Computed values

[GGA-PBE] GeBiSbSe4 [I-4m2, tetragonal]: atomic volume = 28.0 Å³/atom
[rSCAN] H3OBr, sheet: E_vac − E_VBM = 7.88 eV
[SevenNet-l3i5 (machine-learned potential)] TiGaO3 [R3c, rhombohedral]: atomic volume = 10.6 Å³/atom
[r²SCAN] Ga2AlP3 [P3m1, trigonal]: calculated bandgap = 1.79 eV
[GFN1-xTB (tight binding)] CoNiSi4 [P4/mmm], -1.5% biaxial strain in the (001) plane: strain-induced change in total energy = 2.435 meV/atom, average in-plane stress (σ_xx + σ_yy)/2 (tensile > 0) = -1.674 GPa
[GGA-PBEsol] CoIr [R-3m, rhombohedral], on the lattice of CoFe: free-carrier plasma energy in the c direction = 8.324 eV, directionally averaged resistivity–mean free path product = 3.838 10⁻¹⁶ Ω m², ab-plane ρ × λ = 3.749 10⁻¹⁶ Ω m², ρλ along the c-axis = 4.031 10⁻¹⁶ Ω m²
[GGA-PBEsol] HfSiN2O [Cc] (remark: without LO-TO splitting): highest optical phonon frequency at Γ = 998 cm-1
[r²SCAN] L10 NiPt, spins ferromagnetic: net magnetization = 0.61 Bohr magnetons per atom [observed: Ni0.5Pt0.5 (alloy, Fm-3m): saturation moment per atom = 0.22 μB (average moment per atom)]